Within r2SCAN meta-GGA, NiCuGa [Amm2] is found to have a lowest Γ-point phonon frequency excluding acoustic modes (imaginary reported as negative) of 64.88 cm-1.

Within r2SCAN+D3(BJ)+SOC, SrAl [Pm$\bar{3}$m] is found to have a computed band gap of 0.00 eV.

SrBePH [P3m1] was studied in HSE06 hybrid DFT, where its computed minimum direct band gap equals 3.084 eV and its direction-averaged hole mass m$_h$ (harmonic mean) equals 0.750 m₀.

Ba3AsCl3 [Pm-3m] was studied in PET-OMAD-S (machine-learned potential) (remark: without LO-TO splitting), where its highest Γ-point phonon frequency equals 131 cm-1.

Within r2SCAN meta-GGA, AgCs2GaF6 [P-3m1] is found to have a CBM effective mass of 0.59 m₀.

Within MS0, magnesium carbonate [P321] ([0001] axis strained uniaxially by -2%) is found to have a V/N of 9.3 Å³/atom. As measured, unstrained MgCO3 (R-3c) has a volume of 9.31 Å³/atom (diffraction).

HfV$_2$C [Cmmm] (in the unit cell of HfTi$_2$C) was studied in DFT (PBEsol), where its density of electronic states g(E) within roughly 0.2 eV on either side of the Fermi level equals 1.126 states/eV per atom, its Fermi velocity averaged over the Fermi surface equals 1.923 10⁵ m/s, its spin polarization P close to the Fermi level equals 4.80 %, its maximum spin magnetic moment on a single atom equals 0.044 Bohr magnetons, its isotropically averaged Drude plasma energy equals 3.230 eV and its product of resistivity and electron mean free path, averaged over directions equals 11.80 10⁻¹⁶ Ω m².

La$_5$In [P4/mmm] was studied in r2SCAN meta-GGA, where its density of electronic states g(E) within roughly 0.2 eV on either side of the Fermi level equals 1.391 states/eV per atom, its Voigt–Reuss–Hill shear modulus equals 12.36 GPa, its aggregate Young's modulus Y (VRH) equals 32.05 GPa, its C$_{11}$ equals 43.35 GPa, its C$_{12}$ equals 11.78 GPa and its C$_{13}$ equals 24.08 GPa.